DFT results

According to DFT (PBE), ordered Zr₀.₂₅Ti₀.₇₅O₂ (Cmmm) has an a-axis length of 6.628 Å, a lattice parameter b of 6.687 Å, a c-axis length of 6.096 Å, a crystal density of 4.459 g cm⁻³, a mean nearest-neighbour (NN) spacing of 1.976 Å and an O–neighbour distance averaged over the 3 closest atoms of 2.012 Å.
According to HSE06@PBE, LiAuS (Fddd) has a calculated widest band gap in the vicinity of the Fermi level of 2.132 eV and a calculated energy gap between occupied and unoccupied states of 2.132 eV.
At the r2SCAN meta-GGA level, Te substituting for P (next to 3 Ga and 1 In) in In2GaP2As (P3m1) (12.5% Te) shows an a-axis length of 4.185 Å, a c-axis length of 10.18 Å, an average of the 4 shortest interatomic distances from the doping site of 2.802 Å and a relative change in mean atomic volume of 3.932 %.
At the SevenNet-0 (machine-learned potential) level, the (001) surface of NaBiO2 (P21/m) (19.4 Å film) (remark: doubtful: the cells may differ in a second way, such as a distortion that only some of them made, so their differences needn't come from the stated change) shows a γ_surf of -0.43 J/m^2.
According to HSE06@PBE, the GeSi₅ (100) surface (I4̄m2) (5.8 Å film, hydrogen-capped) has a calculated smallest direct gap of 2.191 eV.
At the DFT (PBE) level, the CoPdGe₂ (100) surface (Pmn2₁) (8.5 Å film) (remark: doubtful: it includes the strain energy of another functional's geometry) shows a γ_surf of 1.43 J/m^2.
At the PBEsol+D3 level, a sheet of Janus SnSSe (P3m1) (1 layer) (remark: doubtful) shows an EA of 5.35 eV.
According to WC, a nanosheet of HfPt₃S₃Se₅ (remark: doubtful) has an ionization potential of 5.26 eV.
At the HSE06@PBE level, the LiAlO₂ (001) surface (P4₁2₁2) (7.8 Å film) shows a calculated Eg of 5.47 eV.
At the vdW-DF-C09 level, the (100) surface of Ga2Al2P3Cl3 (C2) (20.5 Å film) (remark: doubtful: it includes the strain energy of another functional's geometry) shows a γ_surf of 0.72 J/m^2.
According to DFT (PBEsol), a (112̄0) slab of ThCd₂ (about 8 Å thick, with Y for the outermost Th) (remark: doubtful) has an average DOS within approximately ±0.2 eV of the Fermi level of 1.001 states/eV per atom.
At the DFT-LDA level, r-BN (R3m) shows a calculated smallest direct gap of 4.603 eV. In experiments on BN (hexagonal (h-BN), P63/mmc), the smallest direct gap is 6.4 eV (film, 300 K, photocurrent spectroscopy).
According to DFT (PBEsol), trirutile-type MgTa₂O₆ has a formation enthalpy of -2.96 eV per atom.
At the DFT (PBEsol) level, a Nb substitutional on W in TaWMoN₃ (R3) (under +0.75% of biaxial strain in the (0001) plane, 1 in 4) shows an average DOS within approximately ±0.4 eV of the Fermi level of 0.464 states/eV per atom.
At the PBE+D3(BJ) level, TiSnF8 (Cmmm) shows a calculated smallest direct gap of 3.629 eV.
At the HSE06@PBE level, a nanosheet of GaS (R3̄m) (2 layers) shows a calculated Eg of 2.92 eV. In the lab, GaS (3-layer polytype, R-3m) shows a band gap of 2.55 eV (film, room-temperature photoluminescence).